First-principles data

crystal & space group & case & experimental value & theory & remark & result \\
\hline
BaO3 & Aea2 & at 300 K & - & r2SCAN & - & a-axis κ_ph within one 100 nm crystallite 1.5 W/mK; b-axis κ_ph within one 100 nm crystallite 1.9 W/mK; phonon thermal conductivity in the c direction inside one 100 nm grain 1.3 W/mK \\
hafnium triselenide & P21/m & inner-shell 3d5/2 electrons of Se atoms & - & HSE06 & - & core-electron binding energy (CEBE) measured from the VB top 53.07 eV \\
MgZnTe2 & Cm & - & - & r2SCAN and r2SCAN+rVV10 & - & static ε_r 8.7 \\
Cu2CdSnSeS3 & Cm & - & - & r2SCAN & without LO-TO splitting & maximum zone-center phonon frequency (no LO-TO splitting) 334 cm⁻¹ \\
Nb2P4O15 & P21 & - & - & r2SCAN & signs depend on the cell's orientation & clamped-ion electro-optic coefficient r22 0.27 pm/V; clamped-ion electro-optic coefficient r63 -0.02 pm/V; clamped-ion electro-optic coefficient r43 0.24 pm/V; clamped-ion electro-optic coefficient r61 0.11 pm/V; clamped-ion electro-optic coefficient r32 0.23 pm/V; clamped-ion electro-optic coefficient r52 -0.02 pm/V \\
kesterite Ag2ZnSiSe4 & - & at 300 K & - & r2SCAN & - & cubic anharmonicity of the forces at classical thermal amplitudes as a percentage of the harmonic term 22; 100 × τ_4ph⁻¹/τ_total⁻¹ for heat-carrying modes 32; wave-like tunneling share of κ_L in percent 24 \\
holmium oxychloride & P4/nmm & at 300 K & - & r2SCAN & - & cubic anharmonicity of the forces at classical thermal amplitudes as a percentage of the harmonic term 13; 100 × τ_4ph⁻¹/τ_total⁻¹ for heat-carrying modes 11; wave-like tunneling share of κ_L in percent 3 \\
MnInAlTe4 & I-4 & - & - & r2SCAN+rVV10 & - & constant-volume specific heat capacity at 298 K 0.235 kJ/(kg K) \\
LiScS2 & R-3m & - & - & r2SCAN & - & conduction-band Fröhlich electron–phonon coupling constant 1.52; electron-polaron binding energy E_b 77 meV; polaronic electron mass 0.83 m₀; effective longitudinal optical phonon frequency 50 meV \\
YGe3 & Cmcm & - & - & r2SCAN & - & ∂P_a/∂T at constant strain at 300 K 5.1 MPa/K; compressive thermal stress along b per unit temperature rise in a fixed cell at 300 K 2.7 MPa/K; thermal pressure coefficient along the c axis at 300 K 4.4 MPa/K \\
AgRu(PO4)2 & C2/m & at 600 K & - & r2SCAN & - & wavenumber below which modes carry 50% of the heat in a polycrystal with 100 nm grains 111 cm⁻¹; wavenumber below which modes carry 90% of the heat in a polycrystal with 100 nm grains 351 cm⁻¹ \\
Ba2MnGe2O7 & P-421m & at 300 K & - & r2SCAN+U & - & frequency at 50% cumulative lattice thermal conductivity 37 cm⁻¹; frequency at 90% cumulative lattice thermal conductivity 201 cm⁻¹ \\
KBiP2S6 & P21 & - & - & r2SCAN & - & formation energy per atom -0.63 eV atom⁻¹ \\
Rb2P3 & Fmmm & hole transport & - & HSE06 with spin–orbit coupling & - & Seebeck coefficient (1e+18 cm⁻³ doping, 900 K) 626 uV/K; Seebeck coefficient (1e+19 cm⁻³ doping, 900 K) 429 uV/K; Seebeck coefficient (1e+20 cm⁻³ doping, 900 K) 239 uV/K; Seebeck coefficient (1e+21 cm⁻³ doping, 900 K) 87 uV/K \\
FeAlTiO5 & Cmc21 & at 300 K & - & r2SCAN+U & - & a-axis κ_ph within one 100 nm crystallite 6.0 W/mK; b-axis κ_ph within one 100 nm crystallite 5.2 W/mK; phonon thermal conductivity in the c direction inside one 100 nm grain 6.0 W/mK \\
ZnBeSe2 & Cm & - & - & r2SCAN & signs depend on the cell's orientation & clamped-ion electro-optic coefficient r11 -1.23 pm/V; clamped-ion electro-optic coefficient r42 0.97 pm/V; clamped-ion electro-optic coefficient r31 0.75 pm/V; clamped-ion electro-optic coefficient r23 0.99 pm/V; clamped-ion electro-optic coefficient r33 -0.67 pm/V; clamped-ion electro-optic coefficient r53 0.76 pm/V \\
okayamalite (Ca2SiB2O7) & - & - & volume = 10.19 Å³/atom (diffraction) & r2SCAN & - & V/N 10.1 Å³/atom \\
K3GdSi2O7 & P63/mcm & - & - & r2SCAN & without LO-TO splitting & maximum zone-center phonon frequency (no LO-TO splitting) 1055 cm⁻¹ \\
Se2S & C2 & - & - & r2SCAN and r2SCAN+rVV10 & signs depend on the cell's orientation & linear electrooptic coefficient r61 (ionic term) 2.42 pm/V; linear electrooptic coefficient r12 (ionic term) 2.04 pm/V; linear electrooptic coefficient r22 (ionic term) 0.94 pm/V; linear electrooptic coefficient r43 (ionic term) 1.25 pm/V; linear electrooptic coefficient r63 (ionic term) 1.57 pm/V; linear electrooptic coefficient r32 (ionic term) 0.41 pm/V \\
Ba4Ga6O12S & I-43m & - & - & r2SCAN & - & position of the strongest infrared absorption band 718 cm⁻¹; intensity of the strongest IR band 5586 km/mol; total integrated IR intensity 12291 km/mol; ω_LO,max 773 cm⁻¹ \\
D019 WIr3 & - & - & - & r2SCAN & - & resistivity at 300 K with current parallel to a 19 μΩ-cm; ρ_c(300 K) 16 μΩ-cm \\
YNiSi & Pnma & at 300 K & - & r2SCAN & - & median heat-carrier MFP 37 nm; median group velocity of heat-carrying phonons 3.3 km s⁻¹; median lifetime of heat-carrying phonons 9.0 ps \\
BaCu2P4 & Fddd & electrons in the conduction band & - & HSE06 with spin–orbit coupling & - & Seebeck coefficient (1e+18 cm⁻³ doping, 600 K) -2 uV/K; Seebeck coefficient (1e+19 cm⁻³ doping, 600 K) -5 uV/K; Seebeck coefficient (1e+20 cm⁻³ doping, 600 K) -29 uV/K; Seebeck coefficient (1e+21 cm⁻³ doping, 600 K) -50 uV/K \\
MgIn2GeN4 & I-42m & inner-shell 3d5/2 electrons of Ge atoms & - & HSE06 & - & core-electron binding energy (CEBE) measured from the VB top 28.29 eV \\